| Compound | Space group | Functional | Result | observed |
|---|---|---|---|---|
| half-Heusler YPdSb | F-43m | r2SCAN+rVV10 | heat of formation -1.2 eV/atom | - |
| Tl<sub>2</sub>HgSiTe<sub>4</sub> | I-42m | r2SCAN+rVV10 | volumetric mass density 7.58 g/cm^3; energy relative to the most stable decomposition products -19 meV per atom; cohesive energy E<sub>c</sub> 2.79 eV/atom | density = 7.687 g/cm³ (tetragonal, X-ray density) |
| Ni<sub>2</sub>MnIn<sub>3</sub>Cl<sub>9</sub> | Cmmm | r2SCAN+U+rVV10 | volumetric mass density 4.03 g/cm^3 | - |
| Ru4SbTe7 | R3 | vdW-DF-cx | heat of formation -0.3 eV/atom | - |
| CaH<sub>2</sub>B<sub>2</sub>O<sub>5</sub> | I-42m | r2SCAN | volume per atom 9 Å³/atom | - |
| RbFeO2 | Pna21 | r2SCAN+U | volume per atom 17 Å³/atom | RbFeO2 (Pbca): volume = 16.86 Å³/atom (298 K, diffraction) |
| ErPt<sub>2</sub>Si<sub>2</sub> | P4/nmm | PBE | shear modulus μ 30.9 GPa; E 87 GPa | - |
| BaNi(BO<sub>3</sub>)<sub>2</sub> | R-3 | r2SCAN+U | volumetric mass density 4.51 g/cm^3; energy relative to the most stable decomposition products 107 meV per atom | - |
| Li<sub>7</sub>Cd<sub>4</sub>In<sub>2</sub>P<sub>7</sub> | Cm | r2SCAN | volumetric mass density 4.00 g/cm^3; cohesive energy E<sub>c</sub> 2.74 eV/atom | - |
| LiOsO4 | P2/c | r2SCAN+rVV10 | volumetric mass density 6.80 g/cm^3; energy relative to the most stable decomposition products 8 meV per atom; cohesive energy E<sub>c</sub> 5.00 eV/atom; DOS(E<sub>F</sub>) 0.31 per eV per atom | - |
| Ca<sub>2</sub>CuZn<sub>2</sub>As<sub>3</sub> | P6<sub>3</sub>/mmc | HSE06 | volume per atom 21 Å³/atom | - |
| LaCuP | P6<sub>3</sub>/mmc | r2SCAN | net spin moment 0.0 μB per atom | - |